Experimentally, Bi2NiMnO6 (C2) has a saturation moment per atom of 0.4 μB (bulk). We ran PBE on Bi2NiMnO6 (space group I4/m) and found that its maximum magnetic moment on an individual atom is 2.55 Bohr magnetons, its saturation magnetisation μ_0M_s is 0.50 T and its magnetic energy difference ΔE = E_other − E_FM (lowest-energy other order) is 0.0 meV per magnetic atom. When CeMg8Zr (space group P-6m2, #187) is calculated with PBE, the theoretical E_gap is 0.00 eV. When TiMnPd2 (space group P4/mmm) is calculated with r²SCAN, the magnetic moment per atom is 0.70 μB/atom. When EuNi2 (space group Fd-3m, #227) is calculated with r²SCAN, the volume is 15.7 Å3/atom. We ran r²SCAN+U on Ba4FeO5 (space group P-4m2, #115) and found that its maximum magnetic moment on an individual atom is 3.36 Bohr magnetons, its saturation magnetisation μ_0M_s is 0.00 T and its magnetic energy difference ΔE = E_other − E_FM (lowest-energy other order) is -97 meV per magnetic atom. We ran r²SCAN+U on Cr2VO6 (space group Cm) and found that its density is 4.77 g/cc, its energy above the lowest-energy combination of other phases is 34 meV per atom and its density of states at the Fermi level is 0.15 per eV per atom. When Mn3Cu4Be2Bi (space group P4/nmm, #129) is calculated with r²SCAN+rVV10, the maximum magnetic moment on an individual atom is 3.81 Bohr magnetons, the saturation magnetisation μ_0M_s is 0.28 T and the absolute value of the spin polarization at E_F is 15 %. We ran PBE on KLiPtSe3 (space group C2/m, #12) and found that its theoretical minimum direct band gap is 0.73 eV. We ran r²SCAN on K2CuAlP2 (space group Ibam) and found that its density is 2.94 g/cc and its cohesive energy E_c is 3.23 eV atom⁻¹. When La3Sn3Ge2 (space group Cmcm, #63) is calculated with r²SCAN, the formation energy is -0.76 eV atom⁻¹. When Ra2BaTiS5 (space group Fmmm) is calculated with r²SCAN+rVV10, the formation energy is -2.18 eV atom⁻¹. We ran r²SCAN on NaGeB3 (space group Pnnm, #58) and found that its volume is 12.3 Å3/atom. When LiFePO4 (space group Cmcm) is calculated with r²SCAN+U, the average voltage for full Li extraction is 3.30 V. When CsGdS2 (space group R-3m, #166) is calculated with r²SCAN, the formation energy is -2.11 eV atom⁻¹. When LiCu2As2 (space group C2/m, #12) is calculated with r²SCAN+rVV10, the magnetic moment per atom is 0.00 μB/atom. When CuGaSi2P4 (space group I-42m, #121) is calculated with r²SCAN+rVV10, the volume is 18.2 Å3/atom. In the lab, ThO2 (Fm-3m) shows a band gap of 5.4 eV (fluorite (cubic), single crystal, spectroscopic ellipsometry). We ran r²SCAN+U on thorianite (thorium(IV) oxide) and found that its theoretical E_gap is 4.91 eV. We ran r²SCAN on Mn2S6O21 (space group R3, #146) and found that its density is 2.38 g/cc, its energy above the lowest-energy combination of other phases is 20 meV per atom and its cohesive energy E_c is 4.27 eV atom⁻¹. When Y3Mn5Fe (space group Imma, #74) is calculated with r²SCAN (remark: the magnetic order is undecided), the maximum magnetic moment on an individual atom is 3.93 Bohr magnetons, the saturation magnetisation μ_0M_s is 0.02 T, the absolute value of the spin polarization at E_F is 6 % and the magnetic energy difference ΔE = E_other − E_FM (lowest-energy other order) is -170 meV per magnetic atom. We ran r²SCAN on SmMg3N3 (space group R3m) and found that its volume is 14.0 Å3/atom. We ran r²SCAN on CePdP (space group P6_3/mmc, #194) and found that its density is 7.49 g/cc, its cohesive energy E_c is 5.20 eV atom⁻¹ and its density of states at the Fermi level is 0.28 per eV per atom. We ran HSEsol on RbAuCl3 (space group C2/m, #12) and found that its volume is 29.7 Å3/atom. When EuY3In4 (space group I4/mmm) is calculated with r²SCAN, the density is 6.68 g/cc, the energy above the lowest-energy combination of other phases is 10 meV per atom, the cohesive energy E_c is 3.62 eV atom⁻¹ and the density of states at the Fermi level is 0.52 per eV per atom. When La3SnSe3 (space group P4/nmm, #129) is calculated with r²SCAN+rVV10, the volume is 28.5 Å3/atom. When PbS (Fm-3m) is measured, the formation enthalpy is -100 kJ/mol, or -0.518 eV/atom (298 K). When PbS (space group I41/a) is calculated with PBE, the formation energy is -0.42 eV atom⁻¹. We ran G0W0@HSE06 on La(SeO4)Br (space group Pc) (start: HSE06) and found that its minimum direct energy gap E_g from HSE06-based G₀W₀ is 5.82 eV and its minimum direct gap minus fundamental gap (G0W0 on HSE06) is 0.00 eV. We ran r²SCAN on Cs2VMnH6 (space group Fm-3m, #225) and found that its formation energy is -0.09 eV atom⁻¹. We ran r²SCAN on CsMgSb (space group P213) and found that its magnetic moment per atom is 0.00 μB/atom. When HeAlF3 (space group Fd-3m) is calculated with r²SCAN+rVV10, the volume is 11.3 Å3/atom. When zinc germanium dinitride (ZnGeN2) (space group P-4m2, #115) is calculated with r²SCAN (remark: the crystal is unstable), the energy released on O2 uptake is 5.15 eV per molecule. When MnIrSi (space group Pnma, #62) is calculated with r²SCAN, the stabilization energy of the lowest collinear or noncollinear state relative to the ferromagnet is 24 meV per magnetic atom. In experiments on YTaO4 (P2/c), the volume is 12.25 Å³/atom (diffraction). When M'-yttrium orthotantalate is calculated with HSE06, the volume is 12.3 Å3/atom.